DFT results

* CeCuOSe [P4/nmm]: BEEF-vdW volume 18.1 Å³ per atom
* theta-TaN: TPSS volume 10.9 Å³ per atom [experiment: volume = 10.78 Å³/atom (diffraction)]
* ordered CuS0.5Te0.5 [I-42d]: r2SCAN volume 20.7 Å³ per atom
* RbCu3TeSe [P3m1]: WC volume 27.5 Å³ per atom
* InAlS2 [I4/mcm]: PET-OMat-S (machine-learned potential) volume 23.7 Å³ per atom
* Zr2CrMnFe2 [C2/m]: r²SCAN+rVV10 (remark: doubtful) volume 15.3 Å³ per atom
* Ba2IrO4 [I4/mmm]: PET-MAD-S 1.6 (machine-learned potential) volume 15.3 Å³ per atom
* BiSbSeTe2 [P2/m], uniaxial [010] strain of +1.5%: HSE06+D3(BJ) volume 29.8 Å³ per atom
* BaMgZrSe4 [P4/nbm], +2.4% biaxial strain in the (001) plane: HSE06 volume 34.0 Å³ per atom
* ZnP2Te [R3m]: vdW-DF2 (remark: doubtful: it relaxed to a cell whose proportions differ from the given one's by over 8%) volume 26.5 Å³ per atom
* K2HfH6 [P-62m]: TM volume 12.1 Å³ per atom
* Fe9Ge [C2/m], at 5 GPa: PET-OMat-S (machine-learned potential) volume 11.2 Å³ per atom
* γ-TiAl [P4/mmm]: r2SCAN volume 16.1 Å³ per atom
* LaYO3 [C2/m]: PBEsol volume 14.7 Å³ per atom
* CuHg2GaS4 [I-4]: r2SCAN volume 22.0 Å³ per atom
* NiGa2S4 [I-4]: PBEsol volume 19.6 Å³ per atom
* Pd4Sn [Cmmm]: r2SCAN volume 17.4 Å³ per atom
* Mg3PI3 [Pm]: PBEsol volume 33.8 Å³ per atom
* NaAlPb2O6 [R3]: HSE06 volume 12.1 Å³ per atom
* Ti2Al [Immm]: PET-OMAD-S (machine-learned potential) volume 16.3 Å³ per atom
* SbSAt [P21/m]: r2SCAN volume 37.2 Å³ per atom
* ordered Zn0.25Cd0.75Te [P-43m]: bond-order (force field) volume 32.3 Å³ per atom
* TiRu2RhAl2 [P4mm]: SOGGA volume 13.4 Å³ per atom
* LaTaAs2 [R-3m]: r2SCAN volume 22.5 Å³ per atom